Simulation summary

Formula	Space group	System	Theory	Computed band gap [eV]	experiment
orthorhombic AlNbO4 (aluminum niobium oxide)	Cmmm	-3% uniaxial strain along [100]	HSE06	3.18	-
Ti2Ag	I4/mmm	-1.5% uniaxial strain along [001]	HSE12s	0.00	-
orthorhombic MoS3 (molybdenum sulfide)	Imma	-	HSE06	0.00	-
hexagonal CuInSn intermetallic	P6_3mc	on the lattice of AuInSn	HSE06	0.00	-
orthorhombic Zn2CdTe3 (zinc cadmium telluride)	Cmc2_1	-	SOGGA11-X	3.51	-
orthorhombic Mg7HgO8 (magnesium mercury oxide)	Cmmm	-	WC	1.18	-
monoclinic IrPdIn intermetallic	C2/m	-	HSE06	0.00	-
rhombohedral SrSnO3 (strontium tin oxide)	R-3	-	PBEsol	2.85	SrSnO3 (Pnma): band gap = 3.9 eV (powder, 295 K, UV-Vis-NIR reflectance)
MgI2	P63mc	-	HSE06+D3(BJ)	4.24	-
D022 VPd3	-	+1% biaxial strain in the (001) plane	HSE06	0.00	-
orthorhombic MgCa2S3 (magnesium calcium sulfide)	Immm	-	LDA	2.66	-
tetragonal RbLiH2Cl4	I422	-	PBEsol+D3(BJ)	5.01	-
monoclinic NaHS	P2_1/m	-	GW (G0W0@r2SCAN)	5.74	-
tetragonal ZrCo2Sb2 (zirconium cobalt antimonide)	I4/mmm	-	LDA	0.00	-
trigonal La2Se3 (lanthanum selenide)	P-3m1	-	HSE06	2.57	La2Se3 (I-43d): band gap = 2.3 eV
CdSiP2 chalcopyrite	-	at 1 GPa	evGW0@r2SCAN	1.91	CdSiP2 (chalcopyrite, I-42d) at ambient pressure: band gap = 2.2 eV (298 K)
cubic Nb2CrMn intermetallic	Fm-3m	+2% uniaxial strain along [001], other dimensions held	PBEsol	0.00	-
monoclinic AgAuTe2 (silver gold telluride)	C2/m	-	r2SCAN	0.00	-
monoclinic CaSrAu4 intermetallic	C2/m	-	HSE06	0.00	-
orthorhombic AuAlO2 (gold aluminum oxide)	Pna2_1	-	HSE06	3.03	-
rhombohedral HgZn3STe3	R3m	-	HSE06	0.58	-
trigonal Mg3Zn3Se5Te	P3m1	-	HSE06	1.73	-
trigonal SrMgNI	P-3m1	-	PBEsol	1.18	-
infinite-layer CaCuO2	-	+0.8% biaxial strain in the (110) plane	MS2	0.00	unstrained CaCuO2 (P4/mmm): band gap = 1.5 eV